We ran r2SCAN+D3(BJ) on ordered AlP0.2As0.8 (R-3m, rhombohedral) (+2.4% uniaxial deformation along [0001]) and found that its calculated band gap is 0.0 eV. When La2CI2 (P-3m1, trigonal) is calculated with BEEF-vdW, the calculated smallest direct gap is 0.448 eV. When AuScO2 (R-3m, rhombohedral) is calculated with r2SCAN+D3(BJ), the lowest optical phonon at the zone centre (negative if imaginary) is 112.5 cm⁻¹, the mean electronic relative permittivity is 6.700 and the long-wavelength refractive index (mean over directions) is 2.588. When W5Cu (P4/mmm, tetragonal) is calculated with r2SCAN+rVV10, the formation energy is 0.2 eV per atom. We ran DFT (PBEsol) on Sc4Ag2AuAl (R-3m, rhombohedral) (remark: without LO-TO splitting) and found that its highest zone-center phonon frequency is 280 cm⁻¹. We ran HSE06 hybrid DFT on Sr4MgSe5 (I4/mmm, tetragonal) and found that its formation energy is -2.0 eV per atom. When AgNi2VS4 (P-42m, tetragonal) is calculated with N12, the density of states within about 0.2 eV of the Fermi level is 0.824 states/eV per atom, the spin polarisation near the Fermi level is -48.06 % and the largest spin moment on one atom is 0.510 μB. We ran rev-vdW-DF2 on 1T-Nb2CS2 (P-3m1, trigonal) (at p = 0.5 GPa) and found that its volume is 16 Å³ per atom. In the lab, Nb2CS2 (P-3m1) at ambient pressure shows a volume of 15.82 Å³/atom (diffraction). When YWO4 (I41/a) (at 9 GPa) is calculated with r2SCAN meta-GGA, the change in volume is -6.138 %. We ran r2SCAN+rVV10 on ordered Pt3Te0.5Se3.5 (Cm, monoclinic) and found that its formation energy is -0.4 eV per atom. When ScInPbCl6 (P312, trigonal) (using the ScInPbBr6 cell parameters) is calculated with DFT (PBEsol), the bulk modulus is 8 GPa. We ran HSE06 hybrid DFT on PtCuF4 (Immm) (remark: doubtful: the k-mesh, or the interpolation on it, may be too coarse) and found that its net magnetic moment is 0.1 μB per atom. When Pb3SnSe2Te2 (P4/mmm) is calculated with GFN1-xTB (tight binding), the volume is 27 Å³ per atom. When C12H12S4 (P21/c, monoclinic) (at p = 2 GPa) is calculated with r2SCAN+D3(BJ), the volume is 9 Å³ per atom. Experiment gives C12H12S4 (P21/c) at ambient pressure a volume of 10.66 Å³/atom (296 K, diffraction). We ran LDA (VWN) on WNi7 (Fm-3m, cubic) and found that its density of states within about 0.2 eV of the Fermi level is 1.136 states/eV per atom. We ran HSE06+D3 on LiCdI3 (C2/m) (+1.6% uniaxial strain along [100], other dimensions held) and found that its calculated band gap is 3.7 eV.